Calculated properties

Calculations on C16H14O4 (space group P-1) with HSE06 hybrid DFT yield a theoretical bandgap energy of 2.78 eV.
Calculations on RbLi3Zn4F12 (space group Im-3) with HSE06 hybrid DFT yield a theoretical bandgap energy of 6.73 eV.
Calculations on Na2ZnS2 (space group P21/c) with r2SCAN meta-GGA yield a theoretical bandgap energy of 2.96 eV.
Calculations on K2SnTe3O12 (space group R-3m) with HSE06 hybrid DFT yield a theoretical bandgap energy of 2.87 eV.
Calculations on FrKTe2 (space group P-62m) with r2SCAN+rVV10 yield a theoretical bandgap energy of 0.79 eV.
With HSE06 hybrid DFT, we obtain for FeIBr (space group P-1) a theoretical bandgap energy of 3.10 eV.
With HSE06 hybrid DFT, we obtain for NaAuScTe3 (space group Cmcm) a theoretical bandgap energy of 0.00 eV.
With HSE06 hybrid DFT, we obtain for TlAg2VCl6 (space group P1) a theoretical bandgap energy of 2.19 eV.
With HSE06 hybrid DFT, we obtain for Rb2KMg2F7 (space group I4/mmm) a theoretical bandgap energy of 8.83 eV.
Calculations on Sr2MnPdO6 (space group R-3m) with HSE06 hybrid DFT yield a theoretical bandgap energy of 2.01 eV.
Calculations on HgCd4Se5 (space group P3m1) with r2SCAN+rVV10 yield a theoretical bandgap energy of 0.46 eV.
Calculations on marcasite-type RuP2 (space group Pnnm) with HSE06 hybrid DFT yield a theoretical bandgap energy of 1.06 eV. As measured, it has an optical gap of 1.0 eV (ceramic, 298 K, approximate, sintered, diffuse reflectance).
Calculations on Ca3Fe2N4 (space group Imm2) with HSE06 hybrid DFT yield a theoretical bandgap energy of 2.10 eV.
Calculations on wolframite-type FeVO4 (space group P2/c) with GW (G0W0@r2SCAN) yield a theoretical bandgap energy of 2.14 eV. In experiments on FeVO4 (P-1), the optical gap is 2.1 eV.
With HSE06 hybrid DFT, we obtain for Mo2N (space group Pmmn) a theoretical bandgap energy of 0.00 eV. As measured, Mo2N (phase not stated) has a band gap of 0 eV (a metal, no gap).
With HSE06 hybrid DFT, we obtain for Tl4SnS4 (space group P21/c) a theoretical bandgap energy of 2.14 eV. In experiments on it, the band gap is 1.31 eV.
With r2SCAN meta-GGA, we obtain for La6Ni3Sn14 (space group Pmm2) a theoretical bandgap energy of 0.00 eV.
With HSE06 hybrid DFT, we obtain for Cr2S2ICl (space group Pmm2) a theoretical bandgap energy of 1.40 eV.
With r2SCAN meta-GGA, we obtain for BaPd3In2 (space group Cmcm) a theoretical bandgap energy of 0.00 eV.
Calculations on orthorhombic CuGeO3 with HSE06 hybrid DFT yield a theoretical bandgap energy of 3.95 eV. As measured, it has an optical gap of 3.5 eV (roughly, at an unstated temperature, from the absorption edge).
Calculations on Sc2Zr4C3S3 (space group C2/c) with HSE06 hybrid DFT yield a theoretical bandgap energy of 0.00 eV.
Calculations on CuIrO4 (space group Cmmm) with HSE06 hybrid DFT yield a theoretical bandgap energy of 0.00 eV.
With r2SCAN meta-GGA, we obtain for Zr4NiCu (space group P4/mcc) a theoretical bandgap energy of 0.00 eV.
Calculations on LaP5O14 (space group P1) with HSE06 hybrid DFT yield a theoretical bandgap energy of 7.48 eV.
Calculations on 3R-AgCrO2 with HSE06 hybrid DFT yield a theoretical bandgap energy of 3.14 eV. Experimentally, AgCrO2 (R-3m) has a band gap of 1.68 eV.
Calculations on Li2PbSiSeS3 (space group Cm) with HSE06 hybrid DFT yield a theoretical bandgap energy of 2.80 eV.
With r2SCAN+rVV10, we obtain for La6Sb2As3Te (space group C2/m) a theoretical bandgap energy of 0.00 eV.
With HSE06 hybrid DFT, we obtain for Ge3SbSe6 (space group P21/m) a theoretical bandgap energy of 0.00 eV.
Calculations on La2MnRh4Sb3 (space group P-4m2) with HSE06 hybrid DFT yield a theoretical bandgap energy of 0.00 eV.
With HSE06 hybrid DFT, we obtain for YNi3Co4O12 (space group Im-3) a theoretical bandgap energy of 2.35 eV.
With HSE06 hybrid DFT, we obtain for CsTlSe4 (space group Cm) a theoretical bandgap energy of 0.36 eV.
With HSE06 hybrid DFT, we obtain for ZnSiF6·6H2O (space group R-3) a theoretical bandgap energy of 7.40 eV.